First-principles data

We ran r²SCAN+rVV10 on Ba₂ZnSb₂ (Ibam, orthorhombic) and found that its volume is 35.5 Å³/atom. Experiment gives it a volume of 35.37 Å³/atom (200 K, diffraction).
When cubic Laves phase HfMo₂ is calculated with r2SCAN, the volume is 17.9 Å³/atom. As measured, HfMo2 (Fd-3m) has a volume of 18.13 Å³/atom (diffraction).
When Y3Th (P63/mmc) is calculated with r2SCAN, the volume is 33.4 Å³/atom.
We ran r2SCAN on Sc₆CP₂ (P2₁/c, monoclinic) and found that its volume is 18.7 Å³/atom.
When Ge₄TeS₃ (P1̄, triclinic) is calculated with r²SCAN+rVV10, the volume is 23.2 Å³/atom.
When Ra₂ZrS₄ (I4/mmm, tetragonal) is calculated with r²SCAN+rVV10, the volume is 28.9 Å³/atom.
When Bi₂Mg₄O₉ (P3̄c1, trigonal) is calculated with HSE06, the volume is 11.4 Å³/atom.
When In₂Se₂S (P6₁, hexagonal) is calculated with r2SCAN, the volume is 28.8 Å³/atom.
When Ba2Cu3Ge5 (Ibam) is calculated with r2SCAN, the volume is 20.4 Å³/atom.
We ran r2SCAN on LiBaScS₃ (Cmcm, orthorhombic) and found that its volume is 21.8 Å³/atom.
We ran r2SCAN on CaCr₄C₄ (I4/m, tetragonal) and found that its volume is 10.8 Å³/atom.
We ran LDA on Rh3P2 (P-4m2) and found that its volume is 13.4 Å³/atom.
When Ta₃SBr₇ (Cm, monoclinic) is calculated with r²SCAN+rVV10, the volume is 25.0 Å³/atom.
When Ni₃As₂ (Ibam, orthorhombic) is calculated with r2SCAN, the volume is 13.2 Å³/atom.
When MgPtO₃ (R3c, rhombohedral) is calculated with r2SCAN, the volume is 10.5 Å³/atom.
When Er₃Tl₄ (R3̄, rhombohedral) is calculated with r2SCAN, the volume is 26.0 Å³/atom.
We ran r²SCAN+U on BaCu₃O₄ (Cmmm, orthorhombic) and found that its volume is 15.0 Å³/atom. Measurements on it find a volume of 14.80 Å³/atom (diffraction).
When Ti₆Al₂H (Fm3̄m, cubic) is calculated with r2SCAN, the volume is 14.8 Å³/atom.
We ran HSE06 on HgGa₄P₄Se (Cm, monoclinic) and found that its volume is 21.8 Å³/atom.
We ran r2SCAN on CaAl₂O₄ (P2₁/m, monoclinic) and found that its volume is 10.3 Å³/atom. When CaAl2O4 (P21/c) is measured, the volume is 12.76 Å³/atom (diffraction).
When Nd₄GeTe₃ (I4/mmm, tetragonal) is calculated with r2SCAN, the volume is 31.4 Å³/atom.
We ran r²SCAN+rVV10 on Cd₄ZnTe₅ (R3m, rhombohedral) and found that its volume is 33.3 Å³/atom.
When Sn₂SiSe₆ (C2/c, monoclinic) is calculated with r²SCAN+rVV10, the volume is 29.4 Å³/atom.
When Sb₄S₃ (Pnma, orthorhombic) is calculated with r²SCAN+D4, the volume is 31.0 Å³/atom.